MACE-MPA-0 (machine-learned potential) run on ScAs in P63/mmc, started as NiAs type finished: ΔH_f = -1.3 eV/atom [observed: ScAs (Fm-3m): formation enthalpy -268 kJ/mol (298 K, thermochemical tables)]
r²SCAN+rVV10 run on AuGaTe2 in P-3m1 finished: atomic volume = 25 Å³/atom
GFN1-xTB (tight binding) run on WMoSe4, sheet, +3% biaxial strain in its plane finished: effective mass of electrons = 0.51 m_e
PBE+D3 run on Ge3Si3N8 in C2, +1.5% biaxial strain in the (001) plane finished: computed smallest direct gap = 2.907 eV
HSE06@PBE run on ordered W0.5Mo0.5S1.25Se0.75 in Pm, -2.4% uniaxial strain along [100] finished: computed smallest direct gap = 1.651 eV
PBE run on MnMoGe2 in P21, +2% biaxial strain in the (001) plane, other dimensions held finished: total magnetic moment per atom = 0.7 μ_B/atom
PBEsol run on ordered ZnGa1.5Al0.5O4 in R-3m, -1.5% biaxial strain in the (0001) plane finished: a = 5.789 Å, cell length c = 14.42 Å, crystal density = 5.888 g/cm^3, nearest-neighbor distance averaged over all atoms = 1.941 Å, minimum first-shell distance around Zn = 1.949 Å, longest Zn bond length in the first coordination shell = 1.958 Å
r2SCAN run on WSe2, free-standing 2D crystal, +2% biaxial strain in its plane finished: elastic strain energy = 11.73 meV per atom, mean normal membrane stress (tension positive) = 2.906 N/m
PET-OMAD-S (machine-learned potential) run on PdAg2Cu3Sn2 in Pm finished: atomic volume = 16 Å³/atom
PBE run on hexagonal LaCl3, -1.6% biaxial strain in the (0001) plane finished: atomic volume = 27 Å³/atom
PBE run on PtPd2NiSi4 in Pm (remark: doubtful: it includes the strain energy of another functional's geometry) finished: ΔH_f = -0.5 eV/atom
PBEsol run on SnS in Pnma, +3% biaxial strain in the (100) plane, other dimensions held finished: elastic strain energy = 12.13 meV per atom, avg. in-plane stress (+ = tension) = 2.595 GPa
PBE run on zinc blende ZnS, -2% uniaxial strain along [111] finished: computed energy gap = 2.2 eV [observed: unstrained ZnS (β, F-43m): band gap 3.54 eV (300 K)]
PBE run on Ba4InNbO8 in C2/m, at 6 GPa (remark: doubtful) finished: hole eff. mass (directional harmonic avg.) = 1.665 m_e
PBEsol run on InCu7O4 in C2/m, -1% biaxial strain in the (100) plane finished: elastic strain energy = 0.320 meV per atom, avg. in-plane stress (+ = tension) = -0.315 GPa
r2SCAN run on Nb2CN in Pmmm, Pmmm order (remark: doubtful) finished: electronic density of states near the Fermi level (within about 0.4 eV) = 0.434 states/eV per atom
SevenNet-l3i5 (machine-learned potential) run on MgZn2O3 in P3m1, +2.25% biaxial strain in the (0001) plane finished: atomic volume = 13 Å³/atom
PBE run on VCuO2 in P63/mmc, at 3 GPa finished: a = 2.931 Å, cell length c = 11.81 Å, crystal density = 5.540 g/cm^3, nearest-neighbor distance averaged over all atoms = 1.900 Å, mean V-site bond distance (CN = 6) = 2.012 Å
PET-OMat-S (machine-learned potential) run on CuPt-ordered Ga2PAs in R3m finished: atomic volume = 22 Å³/atom
mBJ run on MnI2 in C2/m, +2.4% uniaxial strain along [010] finished: largest atomic spin magnetic moment = 4.445 μ_B [observed: unstrained MnI2 (hexagonal, P-3m1): ordered moment 4.6 μB (for Mn, neutron diffraction)]
PW91 run on ZrVSe2Te2, sheet, +1.6% biaxial strain in its plane finished: electronic density of states near the Fermi level (within about 0.2 eV) = 0.583 states/eV per atom, near-E_F spin polarization = 70.17 %, largest atomic spin magnetic moment = 1.308 μ_B
PET-MAD-S 1.6 (machine-learned potential) run on ordered LiMg0.5Hg0.5 in Fm-3m (remark: without LO-TO splitting) finished: highest Γ-point phonon frequency = 354 cm⁻¹
PBE run on Zr2Au2In in P4/mbm finished: ΔH_f = -0.5 eV/atom
PBE run on Na3Ca3NiAs4 in P63mc finished: total magnetic moment per atom = 0.0 μ_B/atom
PBE+SOC run on BaPbZr2O6 in Pmm2 (remark: doubtful) finished: hole eff. mass (directional harmonic avg.) = 1.691 m_e
PBEsol run on Nb6PtAl in Pm-3 finished: electronic density of states near the Fermi level (within about 0.2 eV) = 1.388 states/eV per atom
HSE06 run on SiO2 in P6522 finished: computed energy gap = 7.4 eV [observed: SiO2 (quartz, P3121): band gap 9.3 eV (single crystal, 298 K, indirect)]
PBEsol run on YSc4N5 in I4/m, -1% biaxial strain in the (110) plane finished: atomic volume = 12 Å³/atom
PBE0@PBE run on GeSi2N4 in Pm, +1.6% biaxial strain in the (001) plane, other dimensions held finished: computed energy gap = 5.4 eV
LDA run on TiSi3C4 in P3m1 finished: hole eff. mass (directional harmonic avg.) = 0.577 m_e, G_H = 101.3 GPa, Young's modulus (Voigt–Reuss–Hill average) = 262.0 GPa, C11 = 425.1 GPa, C12 = 116.0 GPa
PBE run on ε-Ag3Sn in Pmmn finished: longest Sn bond length in the first coordination shell = 3.045 Å
PBE run on ordered Cd0.25Hg0.75S in P3m1 (remark: doubtful) finished: ΔH_f = -0.2 eV/atom